DFT results

Crystal; Space group; System; Functional; Remark; Cell volume per atom [A^3/atom]; lab value
Au2GaTe3; Cc, No. 9; -; GGA-PBEsol; -; 29.4; -
ScTi5N6; C2/m, No. 12; P = 4 GPa; r2SCAN meta-GGA; -; 9.7; -
Cd2SnSSe2; P-3m1, No. 164; -; AM05; -; 23.1; -
La4AsPTe2; Pmm2; -; r2SCAN meta-GGA; -; 31.5; -
strontium titanium oxide (SrTiO3); P4mm, No. 99; -; PBEsol+U; doubtful; 11.9; SrTiO3 (Pm-3m): volume = 11.91 Å³/atom (diffraction)
YCo2In; Pmma, No. 51; -; r2SCAN meta-GGA; -; 18.2; -
Fe2VCSn; P4/mmm, No. 123; -; PET-OMat-S (machine-learned potential); not the ground state; 12.4; -
Au3AgIn3Sb2; I-4m2, No. 119; biaxial ε_∥ = -2%, (110) plane; HSE06 hybrid DFT; -; 23.8; -
NiAs-type titanium(II) sulfide; -; -; DFT-LDA; -; 13.9; volume = 15.18 Å³/atom (diffraction)
C7H7NO2S4; P2_1/c, No. 14; -; r²SCAN+D3(BJ); -; 11.8; volume = 11.97 Å³/atom (100 K, diffraction)
Pb3CdBi; P2_1/m, No. 11; -; BEEF-vdW; -; 32.2; -
Na2SrO2; P-3m1, No. 164; -; DFT-LDA; -; 14.4; -
Fe7Co; I4/mmm, No. 139; -; vdW-DF2; -; 12.2; -
arsenic monoselenide (AsSe); P2_1/c, No. 14; -; r²SCAN+D3(BJ); -; 26.8; volume = 26.63 Å³/atom (diffraction)
Ni2Cu7Sn3; Imm2, No. 44; -; r²SCAN+rVV10; -; 13.4; -
sodium octafluorotantalate (Na3TaF8); C2/c, No. 15; P = 8 GPa; GGA-PBEsol; -; 10.9; Na3TaF8 (C2/c) at ambient pressure: volume = 12.42 Å³/atom (diffraction)
FeCo7; Fmmm, No. 69; -; PET-OMat-S (machine-learned potential); -; 11.0; -
LiCa2AgCl6; R3, No. 146; P = 1 GPa; HSE06 hybrid DFT; -; 24.2; -
scandium monotelluride (ScTe); P6_3/mmc, No. 194; biaxial ε_∥ = +1%, (0001) plane; DFT-LDA; -; 23.8; unstrained ScTe (P63/mmc): volume = 24.71 Å³/atom (293 K, diffraction)
ScInS2; R3m, No. 160; P = 3 GPa; HSE06 hybrid DFT; -; 21.6; -
CoNi5; P4/mmm, No. 123; biaxial ε_∥ = +0.5%, (001) plane; MEAM (force field); -; 11.0; -
CePd2Al3In5; Cm, No. 8; biaxial ε_∥ = -3%, (100) plane; PET-OMat-S (machine-learned potential); -; 21.1; -
Na2PtS2; Immm, No. 71; -0.8% uniaxial strain parallel to [010]; optPBE-vdW; -; 20.2; -
PbCdS2; I-42d, No. 122; -; r2SCAN meta-GGA; -; 27.2; -